Calculated properties

compound; space group; system; functional; remark; result; experiment
Ca4PSbO; I4mm; +1.6% biaxial strain in the (001) plane; LDA; -; direction-averaged hole mass mh (harmonic mean) 0.321 m_e; -
monoclinic WMo₃S₃Te₅; Pm; under an applied pressure of 3 GPa; PBE0@PBE; -; calculated Eg 1.57 eV; -
hexagonal Mo₅Si₃; P6₃/mcm; -; PBEsol; doubtful: the average over energy may be far from the value at the Fermi level itself, and can even change the other way; DOS near EF (about ±0.4 eV) 0.826 states/eV per atom; -
orthorhombic Nb₂O₅; Pbam; -; PBEsol; -; heat of formation -2.69 eV per atom; Nb2O5 (monoclinic): formation enthalpy -1897 kJ/mol (298 K)
monoclinic GaAl₃O₆; Cm; -; PBE; -; heat of formation -2.55 eV per atom; -
tetragonal NbAs; I4₁md; (001) plane strained biaxially by +1.2%; PBE; -; "E_strained − E_unstrained 3.877 meV atom⁻¹; average in-plane stress (tensile positive) 3.164 GPa"; -
Ti3SiO8; C2/m; on the lattice of Sn3SiO8; PBE; -; calculated Eg^dir 1.313 eV; -
rhombohedral InAlO₃; R32; -; HSE06@PBE; -; calculated Eg 4.16 eV; -
trigonal MgPbAs₂; P3m1; -; r²SCAN; -; mean atomic volume 29.2 Å^3/atom; -
trigonal Cu₃Fe₃SSe₅; P3m1; (0001) plane strained biaxially by +1%; rev-vdW-DF2; -; mean atomic volume 19.4 Å^3/atom; -
orthorhombic FeCo₃PtNi₃; Pmm2; uniaxially strained by -1.2% along [010]; PBEsol; -; mean atomic volume 11.2 Å^3/atom; -
VReS₂Se₂; -; two-dimensional crystal; rSCAN; doubtful; EA 4.76 eV; -
tetragonal TaWC₂; P4/mmm; (001) plane strained biaxially by +1.5%; PET-OMAD-S (machine-learned potential); -; softest optical mode frequency at q = 0 (negative if unstable) -58.68 cm^-1; -
monoclinic Sn₆CSi₃; Cm; -; LAK; doubtful: it includes the strain energy of another functional's geometry; heat of formation 0.51 eV per atom; -
cubic BaTiO3; Pm-3m; started as Pmmm; PBEsol; -; mean atomic volume 12.5 Å^3/atom; volume 12.86 Å³/atom (diffraction)
HgCdSeTe; Pmm2; -4.5% biaxial strain in the (010) plane, other dimensions held; HSE06; -; calculated Eg^dir 0.638 eV; -
cubic CoFe; Pm-3m; uniaxially strained by +2% along [111]; EAM (force field); -; "E_strained − E_unstrained 4.088 meV atom⁻¹; tension-positive uniaxial stress 5.550 GPa"; -
trigonal Co₂OTe; P3m1; uniaxially strained by +1.2% along [11-20]; PET-OMat-S (machine-learned potential); doubtful: it relaxed to a cell whose proportions differ from the given one's by over 8%; mean atomic volume 17.4 Å^3/atom; -
trigonal Mg₃Cd₃SeTe₅; P3m1; (10-10) plane strained biaxially by +3.6%, remaining dimensions unchanged; PBEsol; -; effective mass of electrons 0.10 m_e; -
monoclinic Ga₃InO₆; Cm; -; PBE; -; calculated Eg 1.85 eV; (In0.25Ga0.75)2O3 (alloy): band gap 4.55 eV (film)
half-Heusler ZrNiSn; F-43m; +2% biaxial strain in the (001) plane; PET-MAD-S 1.6 (machine-learned potential); -; mean atomic volume 19.6 Å^3/atom; unstrained ZrNiSn (F-43m): volume 18.91 Å³/atom (diffraction)
monoclinic HfSn₂TiO₈; C2/m; -; r2SCAN0; -; calculated Eg 4.90 eV; -
tetragonal B₂AsSb; P-4m2; (001) plane strained biaxially by -2%; WC; -; mean atomic volume 15.6 Å^3/atom; -
orthorhombic GaAlNP; Pmm2; uniaxially strained by +0.75% along [100]; PBEsol; -; "E_strained − E_unstrained 0.459 meV atom⁻¹; tension-positive uniaxial stress 1.364 GPa"; -